CsRbIn2As2O in Cm, monoclinic
functional: vdW-DF3-opt2
volume: 28.5 Å³ per atom

CaZnO2 in Pnma
functional: MACE-MPA-0 (machine-learned potential)
volume: 12.4 Å³ per atom

LaZnPS in R-3m
functional: MACE-MPA-0 (machine-learned potential)
volume: 23.3 Å³ per atom

ordered La3Sb0.5As1.5Bi in C2, monoclinic
functional: PET-OMAD-S (machine-learned potential)
volume: 32.0 Å³ per atom

CoNi3Al3 in Imm2, orthorhombic
functional: MACE-MPA-0 (machine-learned potential)
volume: 12.2 Å³ per atom

TaTi2C3 in P-3m1, trigonal
functional: SevenNet-0 (machine-learned potential)
volume: 10.6 Å³ per atom

Sc2Zr3Co2 in P-1
functional: r²SCAN
volume: 19.6 Å³ per atom

ScAgHfS4 in Imma, orthorhombic
functional: r²SCAN
volume: 21.8 Å³ per atom

Fr2NaAgS2 in C2/m, monoclinic
functional: PBEsol
volume: 34.1 Å³ per atom

BaAgInP2 in C2/m
functional: HSE06
volume: 26.6 Å³ per atom

In4Hf3O12 in P1
functional: MACE-MPA-0 (machine-learned potential)
volume: 12.6 Å³ per atom

Co3Ni in I4/mmm, tetragonal
functional: r²SCAN
volume: 10.7 Å³ per atom

LuScH2O2Se2 in Pm
functional: r²SCAN
volume: 15.2 Å³ per atom

HfPdSi in Pnma, orthorhombic
functional: r²SCAN
volume: 16.0 Å³ per atom
experiment: volume 16.05 Å³/atom (diffraction)

NbIr in P4/mmm
functional: PBEsol
volume: 15.5 Å³ per atom
experiment: volume 15.66 Å³/atom (diffraction)

HgZn2S2Te in Imm2, orthorhombic
functional: Stillinger-Weber (force field)
volume: 24.2 Å³ per atom

SrRuRhSi2 in I-4m2, tetragonal
functional: PBEsol
volume: 17.6 Å³ per atom

Cd2SnSe4 in I-4, tetragonal
functional: r²SCAN
volume: 29.0 Å³ per atom

ordered Na0.125Li0.875 in Im-3m, cubic
functional: PET-OMat-S (machine-learned potential)
volume: 22.1 Å³ per atom

Ca3MgB16 in Pm, monoclinic
functional: vdW-DF2
volume: 9.8 Å³ per atom

Ca3Ag7Zn2 in R-3m
functional: r²SCAN
volume: 20.6 Å³ per atom

ordered Ti2MnRh2AuAl0.5Ga1.5 in Fmm2, orthorhombic
functional: PBEsol
volume: 14.0 Å³ per atom

SrHN in Cmcm
functional: mBEEF
volume: 15.4 Å³ per atom

Zr2CoNiBi2 in P-4m2, tetragonal
functional: r2SCAN+rVV10
volume: 19.7 Å³ per atom